Calculated properties

## BaNiGaF7 [C2/c, #15]
PBE+U results
lattice constant a: 9.413 Å
lattice constant b: 9.422 Å
lattice constant c: 7.614 Å
β of the conventional cell: 124.6 °

## AuSn3 [P4/mmm, #123]
DFT (PBE) results
volume: 27.4 Å³/atom

## GeSnSi4N8 [P1]
SevenNet-l3i5 (machine-learned potential) results
bulk modulus: 214 GPa

## alpha-BiI [C2/m], started as C2/m (form 2)
PW91 results
computed smallest direct gap: 0.544 eV
experiment: band gap = 0.17 eV (roughly, a direct gap, at 80 K, by angle-resolved photoemission, on a single crystal)

## TiSiC2 [P6_3mc, #186]
DFT (PBE) results
lattice constant a: 3.237 Å
lattice constant c: 10.42 Å
density: 3.511 g/cm³
mean distance to the nearest neighbour: 1.925 Å
shortest distance from C to its first shell of neighbours: 1.886 Å
longest distance from C to its first shell of neighbours: 2.121 Å

## Mo2CoNiP2 [P-62m, #189], +1.5% shear strain between [0001] and [1-100]
DFT (PBE) results
remark: doubtful: the average over energy may be far from the value at the Fermi level itself, and can even change the other way
density of states within about 0.4 eV of the Fermi level: 0.636 states/eV per atom

## Mg2ZrSnS6 [R3, #146]
PET-OMat-S (machine-learned potential) results
shear modulus (Hill average): 25.89 GPa
Young's modulus (Hill average): 68.86 GPa
elastic constant C11: 108.9 GPa
elastic constant C12: 58.64 GPa
elastic constant C13: 44.02 GPa
elastic constant C33: 98.92 GPa

## CuRuRhNi [F-43m, #216]
PET-OMat-S (machine-learned potential) results
elastic constant C11: 144.2 GPa
elastic constant C12: 240.2 GPa
elastic constant C44: 105.5 GPa

## 2H-copper indium oxide [P6_3/mmc, #194]
DFT (PBE) results
lattice constant a: 3.360 Å
lattice constant c: 11.64 Å
density: 6.138 g/cm³
mean distance to the nearest neighbour: 1.938 Å

## GaAlP2 [R3m, #160]
DFT (PBEsol) results
volume: 20.3 Å³/atom

## Sn [P6/mmm]
PET-OMAD-S (machine-learned potential) results
shear modulus (Hill average): 27.82 GPa
Young's modulus (Hill average): 71.44 GPa
elastic constant C11: 108.4 GPa
elastic constant C12: 65.91 GPa
elastic constant C13: -3.80 GPa
elastic constant C33: 162.8 GPa
experiment: Sn (I41/amd): shear modulus = 19 GPa (single crystal), Young's modulus = 53.94 GPa (polycrystal, 298 K)

## InGa3O6 [Cm, #8], +3.6% biaxial strain in the (100) plane
DFT (PBE) results
lattice constant a: 11.79 Å
lattice constant b: 3.278 Å
lattice constant c: 6.368 Å
density: 5.903 g/cm³
mean distance to the nearest neighbour: 1.931 Å
shortest distance from O to its first shell of neighbours: 1.838 Å